DFT-LDA predicts that Te [#221] has an average volume per atom of 30.7 A^3/atom. As measured, Te (P3121) has a volume of 34.00 Å³/atom (diffraction).
MACE-MPA-0 (machine-learned potential) predicts that Ni₄Ag₃In₃ [#10] (ε_biax = +2.25% in the (100) plane) has an average volume per atom of 18.0 A^3/atom.
PET-OMat-S (machine-learned potential) gives BaCuP [#194] (+0.5% axial strain in the [0001] direction) an average volume per atom of 23.8 A^3/atom.
DFT-LDA predicts that Ge₃Sn [#115] has an average volume per atom of 24.5 A^3/atom.
rigid-ion Morse (force field) gives SnO2 [P6222] an average volume per atom of 24.0 A^3/atom. Experiment gives SnO2 (P42/mnm) a volume of 11.92 Å³/atom (diffraction).
DFT-LDA gives TaO2 [I41/amd] an average volume per atom of 11.4 A^3/atom. Measurements on TaO2 (I41/a) find a volume of 11.31 Å³/atom (diffraction).
PET-OMat-S (machine-learned potential) gives Ga₂AlAs₃ [#186] an average volume per atom of 23.7 A^3/atom.
vdW-DF-cx predicts that WMo₃S₈ [#8] has an average volume per atom of 17.5 A^3/atom.
MACE-MPA-0+D3(BJ) (machine-learned potential) predicts that GeHf3O8 [P-4m2] has an average volume per atom of 27.9 A^3/atom.
EAM (force field) predicts that ZrTiCu₂ [#99] has an average volume per atom of 15.3 A^3/atom.
MACE-MPA-0 (machine-learned potential) predicts that Cd₄SeTe₃ [#156] (ε_biax = -1% in the (0001) plane) has an average volume per atom of 34.7 A^3/atom.
GGA-PBEsol predicts that YScN2 [C2/m] has an average volume per atom of 12.8 A^3/atom.